Simulation summary

We ran PET-MAD-S 1.6+D3(BJ) (machine-learned potential) on Na3BiS4 [I-43m] and found that its C11 is 32.70 GPa, its C12 is 20.63 GPa and its C44 is -0.22 GPa. We ran HSE06 on In3GaAl2Sb6 [Cm] (remark: doubtful: it includes the strain energy of another functional's geometry) and found that its energy of mixing ΔE_mix (reference states: Ga2AlSb3 and In2AlSb3, both in space group Cm) is -0.081 meV atom⁻¹. We ran PBEsol on NiLaCa [Cmcm] and found that its enthalpy of formation is -0.19 eV/atom. When CdGe2Br6 [C2/m] is calculated with rVV10, the enthalpy of formation is -0.96 eV/atom. When Cs2RbInF4 [P2/m] is calculated with PET-MAD-S 1.6+D3(BJ) (machine-learned potential), the mean atomic volume is 23.8 Å³/atom. When Pb3SrS4 [R-3m] ([1-100] axis strained uniaxially by +1%) is calculated with LDA, the mean atomic volume is 25.5 Å³/atom. We ran PET-OMat-S (machine-learned potential) on MgHg4S3Te2 [I-4m2] and found that its incompressibility is 42 GPa. We ran PBEsol on AlAu2Zr [Immm] and found that its DOS near E_F (about ±0.4 eV) is 0.350 states/eV per atom. We ran BEEF-vdW on AuNb [P4/mmm] and found that its wavenumber of the lowest-lying optical phonon at the Brillouin zone centre (negative if imaginary) is 124.6 cm⁻¹. We ran PBEsol+DMFT on L10 PtV and found that its maximum PM-phase persistent d-shell moment is 0.367 Bohr magnetons, its max. d-shell μ_inst is 1.944 Bohr magnetons and its ratio of the quasiparticle effective mass to the band mass is 1.398. We ran PBEsol on BiLuRa2O6 [C2/m] (in the unit cell of Ra2LaBiO6) (remark: doubtful) and found that its static relative permittivity is 51.8. We ran r2SCAN on Cu4Pd [I4/m] (uniaxial [001] strain of +2.25%, laterally clamped) (remark: without LO-TO splitting) and found that its top zone-centre optical mode is 216 cm⁻¹. We ran PBEsol on Ta2YGe2 [I4/mmm] and found that its ρ(300 K) is 12.2 μΩ cm. When Br4I3Cl [Imm2] is calculated with HSE06+D3(BJ) (remark: doubtful: it relaxed to a cell whose proportions differ from the given one's by over 8%), the harmonic mean of the directional hole effective masses is 0.773 m_e, the maximum phonon frequency at Γ (simulation cell) is 211.4 cm⁻¹ and the energy of mixing ΔE_mix (reference states: BrCl and BrI, both in space group Cmcm) is -8.551 meV atom⁻¹. When AlGaScN3 [I4mm] (under 10 GPa) is calculated with rSCAN, the computed band-gap energy is 1.16 eV. When Ir2LaBaGe2 [P4mm] is calculated with PBEsol, the enthalpy of formation is -0.68 eV/atom. We ran PET-OMat-S (machine-learned potential) on TaCu2Ga3 [P4/mmm] and found that its enthalpy of formation is -0.03 eV/atom. We ran HSE06 on Ga2Li2ScCa [P-3m1] (+3% (0001) biaxial strain) and found that its wavenumber of the lowest-lying optical phonon at the Brillouin zone centre (negative if imaginary) is 69.90 cm⁻¹. When Ga2YLa [P4/mmm] is calculated with HSE06, the computed band-gap energy is 0.00 eV. We ran r2SCAN on InGa6P7 [Imm2] (+2.4% biaxial strain in the (001) plane) and found that its strain energy per atom is 10.07 meV atom⁻¹ and its average in-plane stress (tensile positive) is 3.114 GPa. When ZnMnIn2F6 [Fm-3m] (-1% (110) biaxial strain) is calculated with PBEsol (remark: without LO-TO splitting), the top zone-centre optical mode is 462 cm⁻¹. We ran LAK on CdMgS2 [P3m1] and found that its enthalpy of formation is -1.32 eV/atom. When Sr2CoI6 [C2/m] is calculated with r2SCAN+rVV10, the largest local magnetic moment (spin contribution) is 2.556 Bohr magnetons. We ran r2SCAN on W2BiAuO8 [I-4] and found that its mean atomic volume is 13.6 Å³/atom. When FePt2Pd [P4/mmm] is calculated with r2SCAN-L (remark: not the ground state), the enthalpy of formation is -0.20 eV/atom. When Zr2GeSiO8 [I-4] is calculated with rigid-ion Morse (force field), the mean atomic volume is 10.2 Å³/atom. When Ti2S [P63/mmc] is calculated with LDA, the DOS near E_F (about ±0.2 eV) is 0.677 states/eV per atom. We ran r2SCAN on BaSe3 [P-421m] and found that its computed band-gap energy is 1.33 eV. In the lab, it shows a band gap of 1.6 eV (powder, optical absorption edge). When D022 Al3Ta is calculated with optB86b-vdW, the wavenumber of the lowest-lying optical phonon at the Brillouin zone centre (negative if imaginary) is 158.0 cm⁻¹. We ran vdW-DF2 on MoW2TaP4 [Pmm2] and found that its mean atomic volume is 16.0 Å³/atom. We ran PBEsol on zinc-blende InSb [F-43m] and found that its mean atomic volume is 34.7 Å³/atom. When it is measured, the volume is 33.98 Å³/atom (diffraction). We ran HSE06 on Mg4SSe2Te [Pmm2] and found that its computed band-gap energy is 2.66 eV.